DFT (r2SCAN) run on ScGe2 (Cmcm), -2.4% biaxial strain in the (001) plane, other dimensions held finished: density of states within about 0.2 eV of the Fermi level = 0.348 states/eV per atom, energy relative to the unstrained cell = 13.37 meV/atom, mean in-plane stress, positive in tension = -5.193 GPa
rVV10 run on CO2 (C2/c), at 6 GPa finished: volume = 11 Å³/atom; vs experiment: CO2 (Pa-3) at ambient pressure: volume = 14.82 Å³/atom (150 K, diffraction)
hybrid DFT (HSE06) run on SnPb5O8 (tin lead oxide) (#2) finished: calculated band gap = 3.5 eV
HSE03 run on SrBi2O4 (strontium bismuth oxide) (#12), under an applied pressure of 3 GPa finished: calculated band gap = 3.3 eV
hybrid DFT (HSE06) run on TiVRh (P2/c), -1.5% biaxial strain in the (001) plane finished: calculated band gap = 0.0 eV
r2SCAN-L run on Hf2TiPd2Ni2Sb4 (#6) (remark: doubtful: it includes the strain energy of another functional's geometry) finished: energy of formation = -0.5 eV/atom
MACE-MPA-0 (machine-learned potential) run on SiSeS (#6) (remark: doubtful: it includes the strain energy of another functional's geometry) finished: energy relative to the Pbcm order with 33% unlike pairs = -5.071 meV/atom
DFT-PBEsol run on Cu3Pt9Al4 (Amm2) finished: energy of formation = -0.7 eV/atom
MACE-MPA-0 (machine-learned potential) run on La-Sc-Ti-Ga compound La3ScTi5Ga6 (#22) finished: volume = 22 Å³/atom
PBEsol+DMFT run on Mn-Co-Ga compound MnCo5Ga6 (#71) finished: largest lasting moment of a d shell in the paramagnet = 1.436 μB, largest instantaneous moment of a d shell = 2.308 μB, mass enhancement of the quasiparticles = 2.075
DFT (r2SCAN) run on Pd7Ni3 (C2/m) finished: volume = 14 Å³/atom
hybrid DFT (HSE06) run on Zr-Pd-Au compound Zr4Pd3Au (#6) finished: energy of formation = -0.7 eV/atom
DFT (r2SCAN) run on W-Rh compound WRh2 (#139) finished: density of states within about 0.2 eV of the Fermi level = 0.656 states/eV per atom, mean Fermi velocity = 5.983 10⁵ m/s, shear modulus (Hill average) = 137.4 GPa, Young's modulus (Hill average) = 354.4 GPa, elastic constant C11 = 524.5 GPa, elastic constant C12 = 134.6 GPa
DFT (LDA) run on SnTiS3Te (#156) finished: energy of formation = -0.8 eV/atom
v2-sregTM run on Hf3TaAl2C2 (hafnium tantalum aluminum carbide) (#156) finished: density of states within about 0.4 eV of the Fermi level = 0.308 states/eV per atom
hybrid DFT (HSE06) run on Ti-W-Pt-Al compound TiWPt2Al4 (#25), -3% (001) biaxial strain finished: calculated band gap = 0.0 eV
DFT (r2SCAN) run on Hf2NbAl (Cmcm), -1% uniaxial strain along [001] finished: density of states within about 0.2 eV of the Fermi level = 0.759 states/eV per atom, energy relative to the unstrained cell = 1.090 meV/atom, uniaxial stress, positive in tension = -1.683 GPa
DFT (r2SCAN) run on Nb-Ir compound Nb5Ir7 (#25), +3.6% (001) biaxial strain finished: calculated band gap = 0.0 eV
DFT (r2SCAN) run on LaInHgS3 (lanthanum indium mercury sulfide) (#63) finished: hole mass (harmonic mean over directions) = 0.495 m_e
optPBE-vdW run on Y-Ag-Cu-Sn compound YAgCuSn (#216) finished: energy of formation = -0.4 eV/atom
DFT (LDA) run on VS2H (R3m), on the lattice of NbS2H finished: shear modulus (Hill average) = 25.97 GPa, Young's modulus (Hill average) = 58.72 GPa, elastic constant C11 = 138.5 GPa, elastic constant C12 = 40.51 GPa, elastic constant C13 = 0.17 GPa
PBEsol+DMFT run on Nb-W compound Nb2W5 (#166) finished: largest lasting moment of a d shell in the paramagnet = 0.027 μB, largest instantaneous moment of a d shell = 1.702 μB, mass enhancement of the quasiparticles = 1.022
rev-vdW-DF2+U run on ZnNiO2 (R3m), spins 90° spiral finished: density of states within about 0.4 eV of the Fermi level = 0.361 states/eV per atom, largest spin moment on one atom = 1.555 μB, energy relative to the parallel start = 99.18 meV per Ni atom
DFT (r2SCAN) run on MgCdZnSe3 (magnesium cadmium zinc selenide) (#186), under an applied pressure of 1.5 GPa finished: mean electron mass = 0.14 m_e